DFT results

When Zr3N4 in P21/m is calculated with GGA-PBE, the atomic volume is 16 Å^3/atom. Experiment gives Zr3N4 (I-43d) a volume of 10.94 Å³/atom (diffraction).
We ran r2SCAN+U on Co3LiO6 in C2/m and found that its atomic volume is 10 Å^3/atom.
We ran r²SCAN on CeRu2B2 in Fddd and found that its atomic volume is 15 Å^3/atom. Measurements on CeRu2B2 (F222) find a volume of 14.73 Å³/atom (diffraction).
We ran HSE on SrF4 in P4/nmm and found that its atomic volume is 16 Å^3/atom.
We ran HSE on MoAgF8 in I-4m2 and found that its atomic volume is 15 Å^3/atom.
We ran r²SCAN on BiBaCsO4 in I4mm and found that its atomic volume is 19 Å^3/atom.
When Ce3U2O8N2 in C2/m is calculated with r2SCAN+U, the atomic volume is 13 Å^3/atom.
We ran HSE on MnI2 in Pnnm and found that its atomic volume is 34 Å^3/atom.
When SnAc3S3 in C2 is calculated with r2SCAN+rVV10, the atomic volume is 29 Å^3/atom.
When Cs5Na4Ce3F18 in Cm is calculated with r2SCAN+U, the atomic volume is 19 Å^3/atom.
When Fe5LiO8 in P1 is calculated with r²SCAN, the atomic volume is 13 Å^3/atom. When Fe5LiO8 (P4332) is measured, the volume is 10.28 Å³/atom (diffraction).
We ran r²SCAN on Au2Ni3Ti in R3m and found that its atomic volume is 14 Å^3/atom.
We ran HSEsol on NaLiAl2Se4 in Amm2 and found that its atomic volume is 23 Å^3/atom.
We ran GGA-PBEsol on V6Ni16Si7 in Fm-3m and found that its atomic volume is 11 Å^3/atom.
When PaInF6 in I4 is calculated with r²SCAN, the atomic volume is 17 Å^3/atom.
We ran GGA-PBE on Ta4CeB4 in Immm and found that its atomic volume is 13 Å^3/atom.
When LuAc3Te6 in R-3c is calculated with r2SCAN+D4, the atomic volume is 35 Å^3/atom.
When NO2Cl in Cmc21 is calculated with r2SCAN+D4, the atomic volume is 18 Å^3/atom.
When OsTiSrKO6 in F-43m is calculated with r²SCAN, the atomic volume is 12 Å^3/atom.
When EuCo2As2 in I4/mmm is calculated with GGA-PBE, the atomic volume is 17 Å^3/atom.
When Mn3CdO4 in I-42m is calculated with r2SCAN+U, the atomic volume is 14 Å^3/atom.
When Tc3Pa3Th4 in P63mc is calculated with r²SCAN, the atomic volume is 26 Å^3/atom.
When Pt2MgSc in P4/mmm is calculated with r²SCAN, the atomic volume is 17 Å^3/atom.
When NiK3SiO5 in Cmc21 is calculated with r²SCAN, the atomic volume is 17 Å^3/atom.
We ran r²SCAN on LuNa3Sb2 in Pn-3m and found that its atomic volume is 30 Å^3/atom.
When YOCl in Pmmn is calculated with HSE06+D3, the atomic volume is 21 Å^3/atom. Experimentally, YOCl (P4/nmm) has a volume of 16.75 Å³/atom (diffraction).
When CsAgSe in Cmcm is calculated with GGA-PBE, the atomic volume is 48 Å^3/atom.
When CsCl-type HgLi is calculated with r²SCAN, the atomic volume is 18 Å^3/atom. As measured, HgLi (Pm-3m) has a volume of 17.76 Å³/atom (diffraction).
We ran r2SCAN+D4 on GeBr3 in C2/m and found that its atomic volume is 36 Å^3/atom.
When SnCo4Mn3 in Im-3m is calculated with GGA-PBE, the atomic volume is 13 Å^3/atom.
We ran GGA-PBE on Cs4Cl3 in P4/mmm and found that its atomic volume is 52 Å^3/atom.
When LiBa3Zn5 in Fdd2 is calculated with r²SCAN, the atomic volume is 29 Å^3/atom.